Computed values

In experiments on unstrained AlN (P63mc), the volume is 10.43 Å³/atom (diffraction). With PBE+D2, we obtain for AlN (-1% uniaxial deformation along [0001]) a volume of 10.5 Å^3/atom.
Calculations on ordered Ga<sub>0.5</sub>Al<sub>1.5</sub>O<sub>3</sub> (space group No. 148) (R-3-ordered, unlike-pair fraction 12%) with SevenNet-0+D3(BJ) (machine-learned potential) yield an energy relative to the R3 ordering of 2.194 meV/atom.
Calculations on Be3Zn3SSe5 (space group P3m1) with PBE yield a hole effective mass m<sub>h</sub>* harmonically averaged over directions of 0.416 m0.
With r²SCAN+SOC, we obtain for a sheet of TaS2 a work function of 5.14 eV.
With optB88-vdW, we obtain for YSc<sub>2</sub>InN<sub>4</sub> (space group No. 139) a lowest zone-center optical phonon frequency (negative if imaginary) of 94.19 cm^-1.
Calculations on an atomically thin sheet of GeSe with LDA yield an EA of 3.56 eV.
Calculations on Y<sub>2</sub>Sc<sub>5</sub>N<sub>7</sub> (space group No. 166) (+3% (0001) biaxial strain, out-of-plane dimension fixed) with PET-MAD-S 1.6 (machine-learned potential) yield a strain energy of 28.35 meV/atom and a ⟨σ<sub>∥</sub>⟩ (tension positive) of 11.64 GPa.
Calculations on Mn<sub>5</sub>FeSn<sub>2</sub> (space group No. 38) with PET-OMat-S (machine-learned potential) yield a lowest zone-center optical phonon frequency (negative if imaginary) of 105.2 cm^-1.